Computed values

In5Ga3N8 (space group C2/m, #12)
functional: r2SCAN
average N-site bond length (6 nearest neighbors): 2.254 Å

cubic WO3, under 20 GPa
functional: MS-B86bl
remark: doubtful
m_e*: 0.24 m0
observed: WO3 (P21/c) at ambient pressure: electron mass 0.9 m_e (298 K, approximate value)

LiSc2BiO6 (space group R3, #146)
functional: r2SCAN
remark: doubtful
directionally averaged hole effective mass (harmonic mean): 1.988 m0

InNiF6 (space group R-3, #148), ferromagnetic (0001) planes stacked antiferromagnetically
functional: PBEsol
V/N: 12.5 Å³/atom

ScFeC2 (space group Amm2)
functional: vdW-DF-C09
DOS within ~0.2 eV of E_F: 0.550 states/eV per atom
average v_F: 2.309 10⁵ m/s
spin polarization P close to the Fermi level: -25.84 %
largest single-site spin moment (m_max): 0.790 μB

MoWTl2O8 (space group Pmmm, #47)
functional: PET-OMat-S (machine-learned potential)
remark: doubtful: it relaxed to a cell whose proportions differ from the given one's by over 8%
V/N: 13.4 Å³/atom

Y4Zn4AlPb (space group P4/m), -2.4% biaxial strain in the (100) plane, other dimensions held
functional: HSE06
DOS within ~0.2 eV of E_F: 0.405 states/eV per atom
strain energy per atom: 14.40 meV/atom
average in-plane normal stress (+ tensile, − compressive): -4.412 GPa

C3Te2 (space group Cmce, #64), under 4 GPa
functional: r²SCAN+D3(BJ)
DOS within ~0.4 eV of E_F: 0.398 states/eV per atom

TaRu2Al5 (space group I4/mmm), at 6 GPa
functional: HISS+SOC
V/N: 14.2 Å³/atom

Lu5Se4P (space group I4/mmm, #139)
functional: PBEsol
formation energy from the elements: -1.66 eV per atom

ZrPoTe (space group P63mc, #186)
functional: r²SCAN+D3(BJ)
crystallographic density D_x: 7.309 g/cm^3
average nearest-neighbor distance: 2.929 Å
lattice constant a: 4.010 Å
c-axis lattice parameter: 13.96 Å
average Po-site bond length (3 nearest neighbors): 3.004 Å

tetragonal perovskite SrSnO3, ε_[110] = -2.4%, uniaxial
functional: HSE06
V/N: 13.1 Å³/atom
observed: unstrained SrSnO3 (Pnma): volume 13.07 Å³/atom (diffraction)